PBEsol gives YInCO (R-3m, no. 166) an energy of formation of -1.2 eV/atom.
MACE-MPA-0 (machine-learned potential) gives Y₂Ru₃Cu (R-3m, no. 166) (remark: without LO-TO splitting) a top optical phonon of 238 cm-1.
MACE-MPA-0 (machine-learned potential) predicts that Sc₄PdNi₂Cu (R-3m, no. 166) ((10-10) biaxial strain, ε = +0.5%) has a lowest optical phonon at the zone centre (negative if imaginary) of 71.10 cm⁻¹.
LDA predicts that Fe₂InGe (Fm-3m, no. 225) (remark: not the ground state) has a net moment of 0.0 μB/atom.
r2SCAN gives K₃VO₄ (I-42m, no. 121) ((001) biaxial strain, ε = +1%) a strain normal to the (001) plane of -1.532 %.
PBEsol predicts that K₂MgH₃F (Immm, no. 71) ((001) biaxial strain, ε = +1%) has a static permittivity of 8.
HSE06 predicts that YZrPb (P4/nmm) has a density of states within about 0.4 eV of the Fermi level of 0.545 states/eV per atom.
optB88-vdW predicts that NbMnFe (Imma) (remark: doubtful: it includes the strain energy of another functional's geometry) has an energy of formation of -0.2 eV/atom.
PET-OMat-S (machine-learned potential) predicts that ordered Hf₀.₅Ti₀.₅Ge₂ (Amm2, no. 38) ((001) biaxial strain, ε = +2.4%) has a volume of 18 Å³/atom.
HSE06 predicts that K2AuCuS2 (C2/m) (remark: doubtful: it includes the strain energy of another functional's geometry) has an energy of formation of -0.8 eV/atom.
MACE-MPA-0 (machine-learned potential) predicts that KLaTi₂O₆ (C2/m, no. 12) (uniaxially strained by +2% along [010], zero transverse strain) has an energy relative to the unstrained cell of 3.397 meV/atom and a uniaxial stress, positive in tension of 3.140 GPa.
AK13 predicts that Cd₂PbS₂Te (I-4m2, no. 119) has a mean electronic relative permittivity of 5.469 and a long-wavelength refractive index (mean over directions) of 2.339.
PBEsol gives TaIr (I4₁/amd, no. 141) a volume of 16 Å³/atom. When TaIr (Pmma) is measured, the volume is 15.47 Å³/atom (diffraction).
PET-MAD-S 1.6 (machine-learned potential) gives Cd₂Sn₂AsBiSb₂ (C2, no. 5) (with the lattice vectors of Zn₂Sn₂AsBiSb₂) a lowest optical phonon at the zone centre (negative if imaginary) of 10.30 cm⁻¹.
SevenNet-0 (machine-learned potential) predicts that NbZr₂ (P6/mmm, no. 191) (with the lattice vectors of HfZr₂) has a lowest optical phonon at the zone centre (negative if imaginary) of -71.52 cm⁻¹.
PET-OMAD-S (machine-learned potential) predicts that CaGa₃Al (I4mm, no. 107) has an energy of formation of -0.3 eV/atom.
HSE06 gives LaGaCO (R-3m, no. 166) (remark: without LO-TO splitting) a top optical phonon of 659 cm-1.
r²SCAN+D3(BJ) predicts that ordered MoSe₁.₂₅S₀.₂₅Te₀.₅ (P1, no. 1) has a density of 6.875 g/cm³, a mean distance to the nearest neighbour of 2.516 Å, a lattice constant a of 6.683 Å, a lattice constant b of 6.683 Å, a lattice constant c of 6.933 Å and a mean distance from the Mo site to its 6 nearest neighbours of 2.559 Å.
r2SCAN predicts that InGa₃TiSb₅ (R3m, no. 160) (with the lattice vectors of InGa₃AlSb₅) has a mean distance to the nearest neighbour of 2.670 Å and a mean distance from the Ti site to its 4 nearest neighbours of 2.719 Å.
HSE06+D3(BJ) gives ordered BiSI₀.₂₅Cl₀.₇₅ (P3m1, no. 156) (remark: doubtful) a hole mass (harmonic mean over directions) of 0.903 m_e.
HISS gives ordered Ga₀.₄Al₀.₆P₀.₈As₀.₂ (Imm2, no. 44) ((010) biaxial strain, ε = +2.4%) a theoretical smallest direct gap of 2.422 eV.
PBEsol predicts that cubic ReO₃ (uniaxially strained by +1.5% along [111], zero transverse strain) has a phonon-limited resistivity at 300 K of 6 μΩ cm. As measured, unstrained ReO3 (Pm-3m) has a resistivity of 6.95 μΩ cm (300 K).
MS1 gives MgHfN₂ (R-3m, no. 166) an energy of formation of -1.5 eV/atom.
optB88-vdW gives MgLaCu₂ (Fm-3m, no. 225) (+3.6% biaxial strain in (111), no Poisson relaxation) (remark: doubtful: the result may have an error that comes from the set-up or the analysis; without LO-TO splitting) a top optical phonon of 235 cm-1.
SCAN predicts that Cs₂SnHgBr₆ (R-3, no. 148) has a theoretical smallest direct gap of 1.231 eV.
HSE06 gives Ba₃As₅PN₈O₆ (P1, no. 1) a theoretical band gap of 4.8 eV.
PET-OMAD-S (machine-learned potential) gives SnSi3O8 (C2/m) (remark: without LO-TO splitting) a top optical phonon of 866 cm-1.
LDA predicts that AgCu₂PS₄ (Pmn2₁, no. 31) (+1.6% [010] uniaxial strain) has a theoretical band gap of 1.0 eV.
r2SCAN gives Al₃BSb₂As₂ (Amm2, no. 38) a volume of 24 Å³/atom.
rev-vdW-DF2 gives graphite (C) (P6₃/mmc, no. 194) (P63/mmc symmetry prior to optimization) a volume of 9 Å³/atom. As measured, C (P63/mmc) has a volume of 8.82 Å³/atom (diffraction).
PBEsol gives Ti₃Mn₂Fe (P4/mmm, no. 123) ((001) biaxial strain, ε = +1.5%) a strain normal to the (001) plane of -0.921 %.
LDA gives Zr₂CuAs₄ (P-4m2, no. 115) ((001) biaxial strain, ε = -1.5%) a volume of 17 Å³/atom.